DFT results

the (11-20) Hf3VAl2C2 surface (P3m1, #156) (4.7-Å-thick slab) was studied in r2SCAN, where its surface energy γ equals 2.37 J/m^2.
Within PBEsol, HfTiN (P3m1, #156) is found to have an E_form of -1.33 eV/atom.
A slab model of the (001) surface of CaZnSn (with a thickness of about 8 Å, orientation given in the ordered crystal's own axes) was studied in r2SCAN, where its work function Φ equals 2.72 eV.
Within r2SCAN, Cr-site vanadium in hexagonal chromium disilicide (1-in-9 replacement) is found to have a length of lattice vector a of 4.389 Å, a unit-cell parameter c of 6.304 Å, an average nearest-neighbor distance at the 10-coordinate dopant site of 2.512 Å and an atomic volume change ΔΩ/Ω0 of 0.919 %.
Within WC, the (010) Sn2GeSiO8 surface (Imm2, #44) (9.7-Å-thick slab) is found to have an electron affinity of 6.09 eV.
The (010) surface of CuIn3 (P21/m) (11.8 Å film) was studied in HSE06, where its density of electronic states g(E) within roughly 0.2 eV on either side of the Fermi level equals 0.367 states/eV per atom.
Within HISS, Al-site Zn in TiMo5Al2 (R-3m, #166) (1-in-8 replacement) is found to have a density of electronic states g(E) within roughly 0.4 eV on either side of the Fermi level of 0.841 states/eV per atom.
ScZrN2 (P4/mmm, #123) was studied in optB86b-vdW, where its density of electronic states g(E) within roughly 0.4 eV on either side of the Fermi level equals 0.229 states/eV per atom.
Si-site Li in Hf3Si2 (P4/mbm, #127) (1-in-12 replacement) was studied in vdW-DF-cx (remark: doubtful: it includes the strain energy of another functional's geometry), where its substitution energy E_sub equals 3.15 eV.
HgZnS2 (I-42d, #122) was studied in Stillinger-Weber (force field), where its elastic modulus C44 equals 27.31 GPa, its ν (Hill average) equals 0.360, its isotropic aggregate VP equals 4.148 km/s, its transverse wave speed cT in a polycrystalline solid equals 1.939 km/s and its θD^el equals 230.8 K.
Li substituting for Al in Ta3AlC2 (P63/mmc) (1 in 8) was studied in PBEsol (remark: doubtful), where its substitution energy E_sub equals 1.49 eV.
The (100) surface of SrPt2GaAl (I-4m2) (6.3 Å film) was studied in r²SCAN+SOC, where its density of electronic states g(E) within roughly 0.2 eV on either side of the Fermi level equals 0.411 states/eV per atom.
Within TM, the neutral C vacancy (next to 3 Mo and 1 Si) in MoSiC2 (R3m, #160) (32-atom supercell, referenced to the pure elements) (remark: doubtful: it includes the strain energy of another functional's geometry) is found to have an energy of formation of 0.80 eV.
Within MACE-MPA-0 (machine-learned potential), Mn3Si4 (I4/mmm, #139) is found to have a bulk modulus of 156 GPa.
The (010) surface of RuSbAs (P21/c) (16.1 Å film) was studied in TM (remark: doubtful: it includes the strain energy of another functional's geometry), where its surface energy γ equals 1.53 J/m^2.
A neutral Te vacancy (site 3 of 3) in Pb5CdSe3Te3 (P3m1) (36-atom cell) was studied in HISS+SOC, where its theoretical width of the largest electronic gap close to EF equals 0.345 eV and its theoretical HOMO-LUMO gap equals 0.345 eV.
Within r2SCAN, Ni3Au2CuSn6 (P-31m, #162) is found to have a length of lattice vector a of 7.081 Å and a unit-cell parameter c of 5.251 Å.
the (100) Li4CuNBr2 surface (Immm, #71) (7.3-Å-thick slab) was studied in PBEsol, where its ionization energy equals 3.56 eV.
Within HSE06, ferroelectric cesium dihydrogen arsenate is found to have a theoretical width of the largest electronic gap close to EF of 6.027 eV and a theoretical HOMO-LUMO gap of 6.027 eV.
the (100) MgCu5 surface (C2/m, #12) (15.5-Å-thick slab) was studied in PBEsol, where its density of electronic states g(E) within roughly 0.2 eV on either side of the Fermi level equals 0.301 states/eV per atom.
Within PBEsol+D3(BJ), β-cristobalite SiO2 (I-42d) is found to have an atomic volume of 14.4 Å³ per atom. Measurements on SiO2 (P3221) find a volume of 12.56 Å³/atom (298 K, diffraction).
the (010) SrSb2 surface (P21/m, #11) (13.0-Å-thick slab) was studied in PBEsol, where its surface energy γ equals 0.57 J/m^2.
Within HLE17, β-TaNO (P21/c) is found to have a theoretical minimum direct band gap of 2.400 eV. In the lab, it shows a smallest direct gap of 2.67 eV (powder, optical).
Within WC, Hf2SnS4Se2 (Cm, #8) (remark: doubtful: it includes the strain energy of another functional's geometry) is found to have an E_form of -1.11 eV/atom.